PBEsol run on monoclinic Cu2SiS3 (space group Cc), +3% biaxial strain in the (001) plane finished: volume per atom = 18 Å³/atom
Stillinger-Weber (force field) run on HgZn4SSe4 (space group I-4m2) finished: compression modulus = 66 GPa
PBEsol run on Cu1 Ni2 Si1 (space group I4/mmm, #139) (remark: without LO-TO splitting) finished: highest phonon wavenumber at q = 0 (without LO–TO splitting) = 313 cm-1
PBEsol run on Mo2Ir (space group I4/mmm) finished: ΔHf = -0.1 eV per atom
HSE06 run on NiAs-type IrSn, (11-20)-plane biaxial strain: +1% finished: minimum optical phonon frequency ω_min at the Γ point (imaginary modes negative) = 104.5 cm-1
PBEsol run on Cu2SnSeTe2 (space group Cmc21) (remark: without LO-TO splitting) finished: highest phonon wavenumber at q = 0 (without LO–TO splitting) = 201 cm-1
PBEsol+DMFT run on Al1 V1 (space group Cm, #8) finished: largest persistent d-electron local moment in the paramagnet = 0.370 μB, largest instantaneous d-shell magnetic moment = 1.963 μB, mass enhancement m*/m = 1.345
r2SCAN+D3(BJ) run on Bi1 Sb3 Te6 (space group Cm, #8) finished: ΔHf = -0.1 eV per atom
GFN1-xTB (tight binding) run on tungstenite (WS2) (space group P63/mmc, #194), uniaxially strained by +1% along [11-20] (remark: doubtful: it relaxed to a cell whose proportions differ from the given one's by over 8%) finished: strain energy per atom = 1.008 meV per atom, stress along the uniaxial loading direction (positive for tension) = 1.872 GPa
LDA run on Ba1 Hf1 N2 (space group P4/nmm, #129) (remark: doubtful: it includes the strain energy of another functional's geometry) finished: ΔHf = -1.7 eV per atom
LDA run on Be1 Cd1 Ge1 S4 (space group I-4, #82) finished: ΔHf = -0.7 eV per atom
r2SCAN+rVV10 run on S5 Se3 Sn3 Ta1 (space group Pm, #6) finished: a-axis lattice constant = 6.038 Å, b lattice parameter = 3.647 Å, c-axis lattice parameter = 13.07 Å, density ρ = 5.391 g/cm3, nearest-neighbor distance averaged over all atoms = 2.549 Å, lattice angle β of the conventional cell = 90.67 deg
mBJ run on O4 Sb1 Y1 (space group Cmmm, #65) finished: direction-averaged hole mass mh (harmonic mean) = 2.615 m₀
r²SCAN run on fluorite-type CoSi2 finished: resistivity ρ at 300 K = 9 uOhm cm [experimental value: resistivity 15 μΩ cm (fluorite, 298 K, approximate)]
PBEsol run on Mg1 O8 P2 Si1 (space group C2/m, #12) finished: low-frequency dielectric constant = 9
r²SCAN run on Ag1 Al1 Ti1 (space group P63/mmc, #194) finished: density ρ = 6.136 g/cm3, nearest-neighbor distance averaged over all atoms = 2.674 Å, a-axis lattice constant = 4.459 Å, c-axis lattice parameter = 5.744 Å, mean Ag-site bond distance (CN = 11) = 2.832 Å
HISS run on inverse perovskite Sc3InN (remark: without LO-TO splitting) finished: highest phonon wavenumber at q = 0 (without LO–TO splitting) = 487 cm-1
r²SCAN run on Y4Ga2Al (space group R-3m), on the lattice of Ca4Ga2Al (remark: doubtful) finished: resistivity ρ at 300 K = 240 uOhm cm
HSE06 run on zinc-blende InP (space group F-43m) (remark: without LO-TO splitting) finished: highest phonon wavenumber at q = 0 (without LO–TO splitting) = 300 cm-1 [experimental value: highest zone-centre phonon 305 cm⁻¹ (zinc blende, single crystal, 300 K, Raman scattering)]
PBEsol run on MgCdZn2S4 (space group Amm2) finished: direction-averaged hole mass mh (harmonic mean) = 0.409 m₀, shear modulus (VRH average) = 24.15 GPa, Hill-averaged Young's modulus = 64.80 GPa, Poisson's ratio (Hill) = 0.342, speed of sound (longitudinal, polycrystalline) = 5.104 km/s
r²SCAN run on Al3 As1 N1 P1 (space group Imm2, #44), under 10 GPa pressure finished: volume per atom = 16 Å³/atom
PBEsol run on Fe6 Si1 Zn1 (space group P4/mmm, #123) finished: speed of sound (shear waves, polycrystal) = 3.106 km/s, Debye temperature from elastic constants = 466.5 K
TASK run on CdI2-type GeI2, (0001)-plane biaxial strain: -0.75% finished: calculated lowest direct bandgap = 2.853 eV [experimental value: unstrained GeI2 (P-3m1): band gap 2.59 eV (optical measurement)]
PBEsol run on Ag2 Al2 S1 Se3 (space group C2, #5) finished: volume per atom = 23 Å³/atom
HSE06 run on N3 O4 Si2 Y3 (space group I-4m2, #119) finished: ΔHf = -2.4 eV per atom
WC run on Ag2 Pb1 S1 Si1 Te3 (space group Cm, #8) finished: calculated lowest direct bandgap = 1.050 eV
HSE06 run on Hf1 Mg1 N2 (space group R-3m, #166) finished: calculated lowest direct bandgap = 3.482 eV
HSE06 run on B2 Ga5 In1 Sb8 (space group R3m, #160), uniaxially strained by -2% along [11-20] finished: volume per atom = 27 Å³/atom
PBEsol run on Hf1 Li4 O6 Pt1 (space group C2, #5) finished: ε∞ (isotropic average) = 4.689, n∞ (orientational average) = 2.165
PBEsol on HSE06 bands + spin-orbit coupling run on Ge2 Si1 (space group P3m1, #156), (0001)-plane biaxial strain: -1.5% (remark: doubtful) finished: spherically averaged electron mobility μn (300 K) = 765.2 cm2/V·s, electron mobility at room temperature averaged over directions in the strained plane = 706.4 cm2/V·s, out-of-plane electron mobility at room temperature under in-plane strain = 882.8 cm2/V·s, p-type carrier mobility at room temperature (orientational average) = 4988 cm2/V·s, average hole mobility in the strained plane at room temperature = 6861 cm2/V·s, μh (300 K, perpendicular to the strained plane) = 1242 cm2/V·s
PBEsol run on Sc2 Se1 Te1 (space group R-3m, #166) finished: minimum optical phonon frequency ω_min at the Γ point (imaginary modes negative) = 123.1 cm-1, ρab (phonon-limited, 300 K) = 42.48 uOhm cm, phonon-limited resistivity along the c axis at room temperature = 136.2 uOhm cm, electron-phonon coupling constant λ = 0.416, electron MFP at room temperature = 4.233 nm
PBEsol run on Fe1 Pd5 Ru2 (space group I4/mmm, #139) (remark: not the ground state) finished: compression modulus = 230 GPa